Computed values

Calculations on wurtzite MgO (P63mc) (+1.8% shear strain between [1-100] and [0001]) with r2SCAN+D4 (remark: without LO-TO splitting) yield a highest Γ-point phonon frequency of 543 cm-1. In experiments on unstrained MgO (rocksalt, Fm-3m), the highest zone-centre phonon is 396.5 cm⁻¹ (single crystal, 295 K, infrared reflectance).
Calculations on a two-dimensional crystal of tungsten ditelluride (-3% uniaxial strain along a shortest lattice vector) with PBEsol yield an average nearest-neighbor distance of 2.700 Å, a thickness d from the bottommost to the topmost atom of 3.664 Å, a shortest W nearest-neighbour distance of 2.700 Å, a longest W–neighbour distance in the first coordination sphere of 2.719 Å and an in-plane strain perpendicular to the loading direction of 0.406 %.
Calculations on KZnLaH6 (P3m1, #156) with revPBE yield a hole effective mass (harmonic mean over directions) of 0.518 mₑ.
With r2SCAN, we obtain for ScSbTe3 (C2, #5) (remark: doubtful: it includes the strain energy of another functional's geometry) a formation energy per atom of -0.60 eV per atom.
Calculations on Ge2Bi2SeTe4 (Cm, #8) with MACE-MPA-0 (machine-learned potential) (remark: without LO-TO splitting) yield a highest Γ-point phonon frequency of 158 cm-1.
With PBE, we obtain for CaIn (Pm-3m, #221) a bulk elastic modulus of 33 GPa.
Calculations on w-boron nitride (-0.8% uniaxial strain along [11-20]) with GFN1-xTB (tight binding) yield a cell volume per atom of 5.9 Å³/atom. In experiments on unstrained BN (F-43m), the volume is 5.91 Å³/atom (diffraction).
Calculations on ordered CdS0.6Se0.4 (R3m, #160) with mBJ yield an electron effective mass m* of 0.21 mₑ.
With TPSS, we obtain for chalcopyrite magnesium silicon nitride (+1% uniaxial strain along [110]) a calculated smallest valence-to-conduction band gap at the same k-point of 3.775 eV. As measured, MgSiN2 (Pna21) has a smallest direct gap of 6.35 eV (film, optical transmittance).
With PET-MAD-S 1.6 (machine-learned potential), we obtain for B2 RuAl (Pm-3m) (at 6 GPa) a cell volume per atom of 12.9 Å³/atom. When RuAl (Pm-3m) at ambient pressure is measured, the volume is 13.39 Å³/atom (diffraction).
With LAK, we obtain for wurtzite cadmium telluride a calculated smallest valence-to-conduction band gap at the same k-point of 1.141 eV. Measurements on CdTe (P63mc) find a band gap of 1.47 eV (film, UV-Vis absorption).
Calculations on L11 PtCu (R-3m) (-2% uniaxial strain along [0001]) with PET-OMat-S (machine-learned potential) yield an E_strained − E_unstrained of 4.182 meV per atom and a uniaxial normal stress (compression negative) of -4.816 GPa.
With revTPSS, we obtain for HfNbTi2O8 (Pm, #6) (+3.6% shear strain between [100] and [010]) (remark: doubtful) a near-Fermi-level density of states (DOS, window half-width ≈ 0.4 eV) of 0.312 states/eV per atom and a spin polarization ratio near the Fermi energy of 43.54 %.
Calculations on ilmenite-type manganese metastannate (R-3, #148) with PBEsol (remark: not the ground state) yield a cell volume per atom of 12.0 Å³/atom. When MnSnO3 (R-3) is measured, the volume is 12.02 Å³/atom (diffraction).
With AM05, we obtain for rock-salt TiN (Fm-3m) (+1.5% biaxial strain in the (001) plane, other dimensions held) a lowest Γ-point phonon frequency excluding acoustic modes (imaginary reported as negative) of 487.2 cm-1.
With r2SCAN+rVV10, we obtain for Bi2As4SeTe8 (Cm, #8) (on the lattice of Bi2Sb4SeTe8) a calculated smallest valence-to-conduction band gap at the same k-point of 0.549 eV.
Calculations on Mn6SnBi (P-6m2, #187) (-1% biaxial strain in the (11-20) plane) with PBE yield a near-Fermi-level density of states (DOS, window half-width ≈ 0.2 eV) of 0.817 states/eV per atom, a spin polarization ratio near the Fermi energy of 5.69 %, a largest local spin magnetic moment μ_spin of 1.760 μ_B, an E_strained − E_unstrained of 2.109 meV per atom and an average in-plane stress (tensile positive) of -2.630 GPa.
With r2SCAN+D3(BJ), we obtain for zinc sulphide (P63/mmc, #194) a calculated smallest valence-to-conduction band gap at the same k-point of 2.498 eV. Measurements on ZnS (sphalerite, F-43m) find a band gap of 3.6 eV.
Calculations on MgSnSb2 (R3m, #160) with LDA yield a formation energy per atom of -0.06 eV per atom.
Calculations on Y3TlZnP4 (P-43m, #215) with WC yield a cell volume per atom of 29.2 Å³/atom.
With LDA, we obtain for hafnium diselenide (Pca21, #29) (remark: doubtful: it includes the strain energy of another functional's geometry) an energy relative to the P21/c phase of 39.56 meV per atom.
Calculations on TiTa2AlC2 (P3m1, #156) (+2.25% shear strain between [11-20] and [0001]) with PBEsol yield an average nearest-neighbor distance of 2.242 Å, a shortest Ta nearest-neighbour distance of 2.128 Å and a longest Ta–neighbour distance in the first coordination sphere of 2.236 Å.
Calculations on WNb5 (P2/m, #10) with MACE-MPA-0 (machine-learned potential) yield a bulk elastic modulus of 200 GPa.
Calculations on LuCuSn (P63mc) with PBEsol yield a near-Fermi-level density of states (DOS, window half-width ≈ 0.2 eV) of 0.157 states/eV per atom.
Calculations on ordered SnS1.25Se0.75 (Cm, #8) (-1.5% biaxial strain in the (001) plane, other dimensions held) with PBE yield an electron effective mass m* of 0.38 mₑ.
Calculations on In4AlP5 (Imm2) (-2.4% biaxial strain in the (100) plane, other dimensions held) with PBE yield a hole effective mass (harmonic mean over directions) of 0.195 mₑ, an E_strained − E_unstrained of 15.20 meV per atom and an average in-plane stress (tensile positive) of -4.095 GPa.
Calculations on Ag2IBr (P4/nmm) with PET-MAD-S 1.6 (machine-learned potential) yield a cell volume per atom of 26.9 Å³/atom.
Calculations on Co2PtGe (Fm-3m) with r2SCAN yield a total magnetic moment per atom of 0.83 μB per atom.
Calculations on W3VS8 (Imm2, #44) with PBE+D3(BJ) yield a cell volume per atom of 17.1 Å³/atom.
With PBEsol, we obtain for Sr2CoVO6 (P4/mmm, #123) (at 4 GPa) a cell volume per atom of 10.7 Å³/atom.
Calculations on In6AlP3Sb4 (R3m) (at 0.5 GPa) with PBEsol yield a cell parameter a of 4.364 Å, a cell length c of 75.03 Å, a theoretical density of 5.218 g/cc, an average nearest-neighbor distance of 2.619 Å, a shortest P nearest-neighbour distance of 2.531 Å and a longest P–neighbour distance in the first coordination sphere of 2.623 Å.
With PBEsol, we obtain for Ni6CuAl (P4/mmm, #123) (+1.8% shear strain between [001] and [110]) a total magnetic moment per atom of 0.26 μB per atom.